monoclinic La2MgZrO6 in P2_1/c, #14
functional: hybrid DFT (HSE06)
calculated band-gap energy: 5.98 eV

PbPdBr6 in R-3
functional: r2SCAN+rVV10
mass per unit volume: 5.46 g/cm³
E_hull (compound itself excluded from the hull): 40 meV atom⁻¹
cohesive energy of the solid: 2.60 eV/atom

rhombohedral CdMnO3 in R-3, #148
functional: r2SCAN+rVV10
mass per unit volume: 6.45 g/cm³
cohesive energy of the solid: 4.47 eV/atom

scheelite-type BaMoO4 in I41/a
functional: r2SCAN+rVV10
net magnetization: 0.00 μ_B/atom

trigonal MgZr2N in P-3m1, #164
functional: r2SCAN+rVV10
E_form: -0.97 eV/atom

tetragonal Mo2CrB2 in P4/mbm, #127
functional: DFT-PBEsol
mass per unit volume: 8.52 g/cm³
electronic DOS g(EF): 0.62 per eV per atom

AgMg2AlS4 in Pmn21
functional: DFT (r2SCAN)
mass per unit volume: 2.94 g/cm³
E_hull (compound itself excluded from the hull): 7 meV atom⁻¹
cohesive energy of the solid: 4.00 eV/atom

cubic BaFeO3 in Pm-3m, #221
functional: DFT (r2SCAN)
average volume per atom: 12.2 Å^3/atom
experimental value: BaFeO3 (R3m): volume 13.08 Å³/atom (293 K, diffraction)

tetragonal LiMnO2 in I41/amd
functional: r2SCAN+U
maximum local magnetic moment: 3.30 μB
Js: 0.00 T
magnetic energy difference ΔE = E_other − EFM (lowest-energy other order): -57 meV per magnetic atom
experimental value: LiMnO2 (Pmmn): ordered moment 3.69 μB (for Mn, at 11 K, by neutron diffraction, on a powder)

rhombohedral CaY3H4 in R-3m, #166
functional: DFT-PBE
average volume per atom: 18.3 Å^3/atom

tetragonal La3MnPO3Te in P4/nmm, #129
functional: hybrid DFT (HSE06)
net magnetization: 0.00 μ_B/atom

monoclinic Hf2TiO6 in P2_1/c, #14, ISPIN = 1
functional: hybrid DFT (HSE06)
average volume per atom: 11.2 Å^3/atom